Computed values

crystal  symmetry  method  remark  net moment [μB/atom]  lab value
Hf3SiO8  I-42m  HSE  -  0.0  -
CaHf3N4  P6_3/mmc  r²SCAN  -  0.0  -
K2NaTlO3  P2_1/c  r²SCAN  -  0.0  -
lanthanum cobalt oxyphosphide  P4/nmm  r²SCAN  the magnetic order is undecided  0.1  saturation moment per atom 0.0825 μB (tetragonal ZrCuSiAs type (1111), powder, 2 K, SQUID magnetometry)
AgCO3  C2/c  r²SCAN  the magnetic order is undecided  0.0  -
K4ZnW3O12  P-1  HSE  -  0.0  -
Sc2PbS  R-3m  r²SCAN  -  0.0  -
Sb2O(SO4)2  P4_12_12  r²SCAN  -  0.0  -